Ta3W3S6SbTe5 (#8), two widely spaced dopants by PET-OMat-S (machine-learned potential) (remark: doubtful: it includes the strain energy of another functional's geometry) => pair association energy (negative favors association) -0.127 eV
AuCuSeS3 (#11) by GGA-PBEsol => calculated band-gap energy 0.38 eV
ZrPdGe (#62), titanium incorporated on the zirconium sublattice, dopant: Ti, 6.25% by r²SCAN => calculated highest occupied to lowest unoccupied eigenvalue gap 0.000 eV
VCo3Ni3 (#176) by SevenNet-l3i5 (machine-learned potential) => V/N 10.8 Å^3/atom
AgZn4 (001) (#12), 11.6 Å thick film by r2SCAN+D4 => work function 4.18 eV
ScTaRuIr (#216), neutral scandium vacancy, relative to the pure elements, supercell of 32 atoms by optB88-vdW (remark: doubtful: it includes the strain energy of another functional's geometry) => formation enthalpy 2.02 eV
B2 RuAl (Pm-3m) by r²SCAN => lattice parameter along the a axis 2.982 angstrom [lab value: a = 2.992 Å (diffraction)]
Ta2RuNiSi2 (11-20) (#160), 4.1 Å thick film by HSE => VBM depth below vacuum 4.36 eV
copper indium sulfide (010) (#33), 15.5 Å thick film by GGA-PBEsol => surface energy 0.48 J/m²
MgHf2Ni4Al (10-10) (#164), 7.1 Å thick film by HSE => DOS near EF (about ±0.2 eV) 0.367 states/eV per atom
UPS (100) (#129), 7.4 Å thick film by MACE-MPA-0 (machine-learned potential) => surface energy 1.10 J/m²
Sr2PdIn2Sn4 (I4/mmm), (101) surface, 17.0 Å film by vdW-DF-C09 (remark: doubtful: it includes the strain energy of another functional's geometry) => surface energy 0.76 J/m²
ordered Cd0.25Zn0.125Hg0.625S0.75Se0.25 (#1) by PBEsol+D3 (remark: doubtful: the gap is so narrow that the bands may be crossed or inverted) => calculated band-gap energy 0.10 eV
Y3Pd2Al7 (R-3m), Ag substituting for Pd, 1 in 8 by r²SCAN => lattice parameter along the a axis 5.498 angstrom, c-axis length 25.96 angstrom, average distance from the impurity site to the 6 nearest atoms 2.659 angstrom, lattice volume change on a per-atom basis 0.335 %
FePtCu (Imm2), (110) surface, 8.6 Å film by HISS (remark: doubtful: it includes the strain energy of another functional's geometry) => surface energy 1.49 J/m²
ScAg2CoF7 (#74) by BLYP (remark: not the ground state) => largest local spin magnetic moment μ_spin 2.632 μ_B
CuZn2Al (100) (#59), 6.4 Å thick film by r2SCAN+rVV10 => work function 4.57 eV
TaTe2H (#160), neutral hydrogen self-interstitial, relative to the pure elements, supercell of 28 atoms by r2SCAN+D3(BJ) => formation enthalpy 1.97 eV
Mg2Co3CuO8 (#160) by r²SCAN => lattice parameter along the a axis 5.703 angstrom, c-axis length 14.29 angstrom
VCr7 (#65) by r²SCAN => lattice parameter along the a axis 5.688 angstrom, cell length b 5.690 angstrom, c-axis length 5.691 angstrom, density 7.481 g cm⁻³, mean nearest-neighbour distance 2.459 angstrom, avg. distance from V to its 8 NNs 2.472 angstrom
HfPt6Ag (#123), neutral antisite platinum on the silver sublattice, calculated in a cell of 32 atoms by optPBE-vdW => DOS near EF (about ±0.4 eV) 0.820 states/eV per atom
Ca2CrNbO6 (010) (#14), 11.0 Å thick film by HSE12 (remark: not the ground state) => largest local spin magnetic moment μ_spin 2.576 μ_B
magnesium sesquicarbide (#12), boron incorporated on the carbon sublattice (5-fold site), sublattice concentration 1/36 by GGA-PBEsol => energy of substitution 1.24 eV
In4N3As (#25), silicon incorporated on the indium sublattice (next to 2 N), sublattice concentration 1/16 by r2SCAN+SOC (remark: doubtful: it includes the strain energy of another functional's geometry) => energy of substitution -0.59 eV